TaSi4C5 (Imm2) was studied in MACE-MPA-0 (machine-learned potential) (remark: without LO-TO splitting), where its highest zone-center phonon frequency equals 709 cm-1. rhombohedral TiSiC₂ (R3m, rhombohedral) (+2% biaxial strain in the (0001) plane, other dimensions held) was studied in PBEsol (remark: without LO-TO splitting), where its highest zone-center phonon frequency equals 724 cm-1. Li2WO4 (Fd-3m) (-1.2% biaxial strain in the (001) plane) was studied in PBEsol (remark: without LO-TO splitting), where its highest zone-center phonon frequency equals 929 cm-1. CePdSn (F-43m) was studied in r²SCAN (remark: without LO-TO splitting), where its highest zone-center phonon frequency equals 142 cm-1. orthorhombic indium gallium aluminum phosphide (In₂Ga₄AlP₇) (Imm2, orthorhombic) was studied in PET-OMat-S+D3(BJ) (machine-learned potential) (remark: without LO-TO splitting), where its highest zone-center phonon frequency equals 448 cm-1. aluminum nitride (AlN) (-1% biaxial strain in the (0001) plane) was studied in MEAM (force field) (remark: without LO-TO splitting), where its highest zone-center phonon frequency equals 823 cm-1. Experiment gives AlN (F-43m) a highest zone-centre phonon of 646 cm⁻¹ (film, infrared spectroscopic ellipsometry). Within MACE-MPA-0 (machine-learned potential), monoclinic In₆AsSb₅ (Cm, monoclinic) (remark: without LO-TO splitting) is found to have a highest zone-center phonon frequency of 193 cm-1. Within PBEsol, rock salt SrSe (Fm3̄m, cubic) (+3% biaxial strain in the (001) plane) (remark: without LO-TO splitting) is found to have a highest zone-center phonon frequency of 149 cm-1. When unstrained SrSe (Fm-3m) is measured, the zone-centre TO phonon is 141 cm⁻¹. Within PET-MAD-S 1.6 (machine-learned potential), HfZr2Ti2N5 (R-3m) (remark: without LO-TO splitting) is found to have a highest zone-center phonon frequency of 556 cm-1. Within PBEsol, tetragonal barium zirconium tin oxide (Ba₄Zr₃SnO₁₂) (P4/mmm, tetragonal) (remark: without LO-TO splitting) is found to have a highest zone-center phonon frequency of 720 cm-1. trigonal molybdenum chromium nitride (Mo₇CrN₈) (P3m1, trigonal) was studied in SevenNet-l3i5 (machine-learned potential) (remark: without LO-TO splitting), where its highest zone-center phonon frequency equals 603 cm-1. Within PET-OMAD-S (machine-learned potential), a sheet of MoReS4 (+3% biaxial strain in its plane) (remark: without LO-TO splitting) is found to have a highest zone-center phonon frequency of 404 cm-1. orthorhombic intermetallic RuRhCo₂Al₄ (Pmm2, orthorhombic) was studied in PET-OMat-S (machine-learned potential) (remark: without LO-TO splitting), where its highest zone-center phonon frequency equals 379 cm-1. Within PET-MAD-S 1.6 (machine-learned potential), tetragonal copper zinc titanium selenide (Cu₂ZnTiSe₄) (I4̄2m, tetragonal) (remark: without LO-TO splitting) is found to have a highest zone-center phonon frequency of 306 cm-1. Within PBE+D3(BJ), 3R-MoS₂ (-3% biaxial strain in the (0001) plane) (remark: without LO-TO splitting) is found to have a highest zone-center phonon frequency of 475 cm-1. In the lab, unstrained MoS2 (P63/mmc) shows a highest zone-centre phonon of 470 cm⁻¹ (300 K, infrared reflectivity). Within SevenNet-l3i5 (machine-learned potential), rhombohedral Cs₂HfCl₃I₃ (R3m, rhombohedral) (remark: without LO-TO splitting) is found to have a highest zone-center phonon frequency of 296 cm-1.